First-principles data

WCo2 in C2/m, on the lattice of TaCo2
functional: PET-OMat-S (machine-learned potential)
bulk modulus K: 209 GPa

Ca2PbO3 in P-3m1, trigonal
functional: DFT-PBEsol
bulk modulus K: 109 GPa

magnesium telluride in R3m, rhombohedral
functional: DFT-r2SCAN
bulk modulus K: 37 GPa

CaRh2Sn7 in I4/mmm, tetragonal
functional: MACE-MPA-0 (machine-learned potential)
bulk modulus K: 63 GPa

ordered Cd0.75Zn0.25S0.5Te0.5 in R3m, rhombohedral
functional: DFT-PBEsol
bulk modulus K: 52 GPa

Fe6GaCd in P4/mmm, on the lattice of Fe6GaIn
functional: PET-OMat-S (machine-learned potential)
bulk modulus K: 128 GPa

TaNbTe in P4mm, tetragonal
functional: HSE06+D3(BJ)
bulk modulus K: 110 GPa

Ag3CuAl4 in Pmmm, orthorhombic
functional: PET-OMat-S (machine-learned potential)
bulk modulus K: 89 GPa

Cu2MnGa in Fm-3m, cubic
functional: DFT-PBEsol
bulk modulus K: 145 GPa

KBaSb in F-43m
functional: DFT-PBEsol
bulk modulus K: 21 GPa

Ag2Al in I4/mmm, tetragonal
functional: DFT-r2SCAN
bulk modulus K: 110 GPa

aluminum selenide in I41md, tetragonal
functional: DFT-HSE06
bulk modulus K: 28 GPa

Rb5CuBiP in R3m, rhombohedral
functional: SevenNet-l3i5 (machine-learned potential)
bulk modulus K: 14 GPa

helium in Fm-3m, cubic, at p = 4 GPa
functional: HSE06+D3
bulk modulus K: 20 GPa

Sn2CdO2I2 in C2/m
functional: rVV10
bulk modulus K: 30 GPa

Au7Li in I4/mmm, tetragonal
functional: DFT-HSE06
bulk modulus K: 129 GPa

TaNbS5 in P4/nmm, tetragonal
functional: DFT-PBEsol
bulk modulus K: 48 GPa

Cs2UO2Br4 in C2/m
functional: DFT-PBEsol
bulk modulus K: 13 GPa

Ge20H46N2O2Zn2 in P-1, triclinic
functional: rVV10
bulk modulus K: 9 GPa

MoNi7 in P-6m2, hexagonal
functional: PET-OMat-S (machine-learned potential)
bulk modulus K: 214 GPa

HfNb3Pt8 in Immm
functional: SevenNet-l3i5 (machine-learned potential)
bulk modulus K: 223 GPa

Zr5B4 in R-3m, rhombohedral
functional: MACE-MPA-0 (machine-learned potential)
bulk modulus K: 120 GPa

NbZr5N5 in C2/m
functional: PET-OMAD-S (machine-learned potential)
bulk modulus K: 213 GPa

IrC6N6H3 in P-31m, trigonal
functional: DFT-PBEsol
bulk modulus K: 53 GPa

Sc4Bi3Se in Cmmm, orthorhombic
functional: PET-OMAD-S (machine-learned potential)
bulk modulus K: 69 GPa

VPt3Zn2 in P4/mmm, tetragonal
functional: SevenNet-l3i5 (machine-learned potential)
bulk modulus K: 170 GPa

SnPd2SeS2 in C2/m
functional: PET-OMat-S (machine-learned potential)
bulk modulus K: 36 GPa

ZrRuCoGa in F-43m, cubic
functional: DFT-PBEsol
bulk modulus K: 202 GPa

B1 zinc oxide
functional: DFT (LDA)
bulk modulus K: 219 GPa
measured: bulk modulus = 202.5 GPa (powder, 300 K, high-pressure X-ray diffraction)

TaRh6Au2 in Immm, orthorhombic
functional: PET-MAD-S 1.6 (machine-learned potential)
bulk modulus K: 212 GPa

Nb3SnC in Cmcm
functional: PET-MAD-S 1.6 (machine-learned potential)
bulk modulus K: 154 GPa

Pt2ZnGa2 in P-3m1
functional: DFT-HSE06
bulk modulus K: 149 GPa